Calculated properties

At the LDA level, AlWMo2Nb2 in #8 (remark: doubtful: it includes the strain energy of another functional's geometry) shows an energy of mixing from Mo4WAl and Nb4WAl in the C2/m structure of -2.778 meV/atom.

At the PET-OMAD-S+D3(BJ) (machine-learned potential) level, the (10-10) face of strontium telluride in #194 (t_film = 8.0 Å) shows a surface energy of 0.7 J/m2.

According to r2SCAN, the (010) face of double perovskite IrLa2MgO6 (t_film = 11.2 Å) has a net magnetic moment of 0.1 μB/atom.

According to HSE12s, the (010) surface of Zr2ZnAl in Amm2 (8.4 Å film) has a density of states within about 0.2 eV of the Fermi level of 0.854 states/eV per atom.

At the r2SCAN level, the (100) surface of ScCo4Sb2 in P42/mnm (3.6 Å film) shows a net magnetic moment of 1.1 μB/atom.

According to PBEsol, the (101) face of Mg2Ba3 in #123 (t_film = 8.4 Å) has a surface energy of 0.5 J/m2.

According to PBEsol, Va_Ni^0 in Ni2PdIrSi2 in #99 (24 atoms per supercell, pure elements as reference) has a formation energy of 1.4 eV.

At the PBEsol level, AgPtSc in #129 shows a formation energy of -0.7 eV/atom.

According to PET-OMAD-S (machine-learned potential), stannite CdAg2GeSe4 (remark: without LO-TO splitting) has a highest zone-center phonon frequency of 259 cm-1.

At the LDA level, Va_O^0 (site 1 of 2) in Bi2CaO6 in #136 (simulation box of 36 atoms) shows a net spin moment of the cell of 0.000 μB and a largest spin moment on one atom of 0.000 μB.

According to BLYP, the (0001) face of indium in #176 (t_film = 9.8 Å) has a work function of 3.4 eV. As measured, In (I4/mmm) has a work function of 4.12 eV.

According to BEEF-vdW, Pb_In in ordered Zr3In0.5Al0.5 in #123 (1 out of 4) has a density of states within about 0.4 eV of the Fermi level of 0.989 states/eV per atom.

At the BEEF-vdW level, the (110) face of Pt3Ru4 in #139 (t_film = 9.5 Å) shows a work function of 5.4 eV.

According to r2SCAN, As_S in NiRb2S2 in #71 (25% As-doped) (remark: doubtful) has a computed widest gap near the Fermi level of 0.345 eV.

According to PBEsol, Au substituting for Cd (site 1 of 3) in Cd3Zn2S4Te in C2 (1 in 9) (remark: doubtful) has a net spin moment of the cell of 0.500 μB and a largest spin moment on one atom of 0.085 μB.

At the PBEsol level, the (001) face of ZnZr2N in #63 (t_film = 4.4 Å) shows a work function of 3.3 eV.

At the PET-OMat-S (machine-learned potential) level, Va_Cr^0 in Cr4TaTi in #216 (24 atoms per supercell, pure elements as reference) shows a formation energy of 3.0 eV.

According to LDA, the (10-10) face of AlZn2PdY4 in #166 (t_film = 7.2 Å) has a work function of 2.8 eV.

According to HSE06, Va_Te^0 in a sheet of AlGeTe3 (40 atoms per supercell, pure elements as reference) (remark: doubtful: it includes the strain energy of another functional's geometry) has a formation energy of 1.1 eV.

According to HISS, Ni_Pd in CdI2-type palladium ditelluride (1 out of 9) has a density of states within about 0.4 eV of the Fermi level of 0.337 states/eV per atom.

According to HSE06, MnZnTi2O6 in R3 has a computed widest gap near the Fermi level of 3.197 eV, a computed gap between filled and empty levels of 3.197 eV and a largest spin moment on one atom of 4.325 μB.

According to N12-SX, the (010) face of RuKO3 in #14 (t_film = 8.2 Å) (remark: doubtful: the cells may be in different spin or electronic states, so their differences needn't come from the stated change) has a largest spin moment on one atom of 0.610 μB.

At the rVV10 level, Sn substituting for Sb in PoSbI in C2/m (1 in 12) shows a substitution energy of 0.0 eV.

At the PBEsol level, a (11-20) film of LaFe2Si (about 8 Å thick (on the ordered crystal's own axes), with Mn for the outermost Fe) shows a net magnetic moment of 0.9 μB/atom.